Simulation summary

crystal & symmetry & case & experimental value & theory & remark & result \\
\hline
Zr2ZnAl & I4/mmm & - & - & DFT-PBEsol & - & second-order elastic constant C13 92.80 GPa; second-order elastic constant C33 152.6 GPa; second-order elastic constant C44 94.91 GPa; orientationally averaged unscreened plasma frequency 4.501 eV; unscreened plasma energy in the basal plane 5.029 eV; ρ0λ averaged over transport directions 11.22 10⁻¹⁶ Ω m² \\
CaSrF2 & R-3m & - & - & vdW-DF3-opt1 & - & near-Fermi-level density of states (DOS, window half-width ≈ 0.2 eV) 0.478 states/eV per atom; Fermi-surface average of vF 2.460 10⁵ m/s \\
MgCdSe2 & R3m & -3.6% uniaxial strain along [0001] & - & B3LYP & - & computed energy gap 2.59 eV \\
Zr2SiPTe2 & P-4m2 & - & - & rev-vdW-DF2 & - & lowest zone-center optical phonon frequency (negative if imaginary) 64.19 cm⁻¹ \\
MgZrIrGa & F-43m & - & - & DFT-PBEsol & - & second-order elastic constant C44 99.69 GPa; νH 0.344 \\
D03 Fe3Ge & - & (110) in-plane biaxial strain of +2% & unstrained Fe3Ge (Pm-3m): ordered moment 2.2 μB (for Fe, by magnetisation measurements) & DFT (LDA) & - & near-Fermi-level density of states (DOS, window half-width ≈ 0.2 eV) 0.885 states/eV per atom; Fermi-surface average of vF 2.547 10⁵ m/s; spin polarisation near the Fermi level -24.51 %; maximum site-projected spin moment 2.519 μ_B \\
WCu2Al & P4mm & - & - & DFT-PBEsol & - & near-Fermi-level density of states (DOS, window half-width ≈ 0.2 eV) 0.375 states/eV per atom; Fermi-surface average of vF 5.283 10⁵ m/s; Voigt–Reuss–Hill shear modulus 75.49 GPa; Hill-averaged Young's modulus 199.6 GPa; second-order elastic constant C11 314.6 GPa; second-order elastic constant C12 116.5 GPa \\
RbCu2VS4 & Ama2 & +4.5% shear strain between [100] and [010] & - & MACE-MPA-0 (machine-learned potential) & - & lowest zone-center optical phonon frequency (negative if imaginary) 36.94 cm⁻¹ \\
CaAg2S2 & I4/mmm & - & - & DFT (r2SCAN) & doubtful & harmonic average of the effective mass of holes over crystal directions 0.535 m₀ \\
W2RhAl & I4/mmm & - & - & SOGGA & - & atomic volume 14.6 A^3/atom \\
Ti4Zn & I4/mmm & - & - & DFT (r2SCAN) & - & atomic volume 16.6 A^3/atom \\
VSn2S3Se3 & R3 & (0001) in-plane biaxial strain of -1.2% & - & rVV10 & - & atomic volume 23.7 A^3/atom \\
HfZrAsP & R3m & - & - & hybrid DFT (HSE06) & - & atomic volume 18.9 A^3/atom \\
HfTiTa8Mo2 & P-1 & - & - & PET-MAD-S 1.6 (machine-learned potential) & - & polycrystalline transverse sound velocity 1.913 km/s; θD^el 244.3 K \\
In3AlN2SbP & Cm & - & - & SCAN+rVV10 & doubtful: it includes the strain energy of another functional's geometry & heat of formation -0.09 eV per atom \\
NaO4Cl & I-42m & - & - & hybrid DFT (HSE06) & - & computed energy gap 7.79 eV \\
NaHTe & C2 & - & - & DFT (r2SCAN) & doubtful & heat of formation -0.49 eV per atom \\
CaLaIrNi & Amm2 & - & - & DFT-PBEsol & - & heat of formation -0.37 eV per atom \\
SrTi2Ir3 & P4/mmm & - & - & SevenNet-l3i5 (machine-learned potential) & - & Voigt–Reuss–Hill shear modulus 33.07 GPa; Hill-averaged Young's modulus 91.70 GPa; second-order elastic constant C11 156.9 GPa; second-order elastic constant C12 119.9 GPa; second-order elastic constant C13 110.2 GPa; second-order elastic constant C33 231.4 GPa \\
BaCa3Sn8 & R32 & - & - & DFT-PBEsol & - & heat of formation -0.37 eV per atom \\
K6OTe2 & Fm-3m & - & - & MACE-MPA-0 (machine-learned potential) & - & heat of formation -1.03 eV per atom \\
SnHgS2 & P3m1 & - & - & hybrid DFT (HSE06) & doubtful: it relaxed to a cell whose proportions differ from the given one's by over 8% & computed minimum direct energy gap 1.238 eV; harmonic average of the effective mass of holes over crystal directions 0.550 m₀ \\
Cs4Ag2CuAuTe4 & Imm2 & - & - & DFT (r2SCAN) & - & atomic volume 36.6 A^3/atom \\
RbBaSb & P6_3/mmc & - & - & DFT-PBEsol & - & second-order elastic constant C44 12.60 GPa; νH 0.303; longitudinal sound velocity vl (polycrystalline) 2.708 km/s; polycrystalline transverse sound velocity 1.439 km/s; θD^el 140.5 K \\
Ga5PBi3Sb & R3m & - & - & DFT-PBEsol & - & lowest zone-center optical phonon frequency (negative if imaginary) 24.68 cm⁻¹ \\
Nb2O5 & C2/m & +0.8% uniaxial strain parallel to [100] & unstrained Nb2O5 (B, C2/c): refractive index 2.64 (at 632.8 nm) & SOGGA11 & doubtful: it relaxed to a cell whose proportions differ from the given one's by over 8% & lowest zone-center optical phonon frequency (negative if imaginary) 103.4 cm⁻¹; mean clamped-ion dielectric constant 3.953; n∞ (orientational average) 1.988 \\
GaAlPN & Pmm2 & - & - & AM05 & - & near-Fermi-level density of states (DOS, window half-width ≈ 0.2 eV) 0.090 states/eV per atom \\
HgTe & F-43m & +2% uniaxial strain parallel to [111] & unstrained HgTe (F-43m): band gap 0 eV (a semimetal, at an unstated temperature) & HSEsol & - & computed energy gap 0.00 eV \\
ZrVBr6 & P-31m & at 3 GPa & - & HISS & - & computed energy gap 2.93 eV \\
Ga2NAs & P3m1 & +1.5% biaxial strain in the (11-20) plane, other dimensions held & - & DFT (r2SCAN) & - & mean nearest-neighbour distance 2.127 Å; shortest N–X distance (X in the first shell) 1.953 Å; distance from N to its farthest first-shell neighbor 2.184 Å \\
MgHg4SeTe4 & Imm2 & at 1 GPa & - & GAM & - & atomic volume 35.9 A^3/atom \\
Nb2MoS5Se & Cm & - & - & HSE06+D3(BJ) & doubtful & computed minimum direct energy gap 0.401 eV \\